Computed values

[B3LYP] MoSSe (space group P-6m2, No. 187): calculated smallest direct gap = 1.732 eV
[DFT-PBEsol] ordered Hf0.5Ti0.5O2 (space group Pc, No. 7): energy of formation = -3.37 eV per atom [experiment: HfTiO4 (orthorhombic alpha-PbO2 type, disordered, Pbcn): formation enthalpy -2034 kJ/mol (powder, 298 K, oxide-melt solution calorimetry with tabulated oxide enthalpies)]
[TPSS] AlBN2 (space group R3m, No. 160), +2% (0001) biaxial strain (remark: doubtful): hole mass (harmonic mean over directions) = 0.619 m_e
[vdW-DF-cx] MoZrSe4 (space group P-6m2, No. 187): calculated band gap = 0.00 eV
[DFT-PBEsol] germanium monoselenide, 2D sheet: mean in-plane Young's modulus of the sheet = 47.12 N/m
[HSE06@PBE] PbHgSeTe (space group P3m1), on the lattice of PbCdSeTe (remark: doubtful: the step to a band edge, which was taken from another method's bands, may not hold here): calculated smallest direct gap = 0.498 eV
[DFT-PBEsol] Y3Pd4 (space group R-3, No. 148): density of states within about 0.4 eV of the Fermi level = 0.524 states/eV per atom
[DFT-PBE] Sr2ZrRuO6 (space group I4/m, No. 87): volume = 13.3 Å³ per atom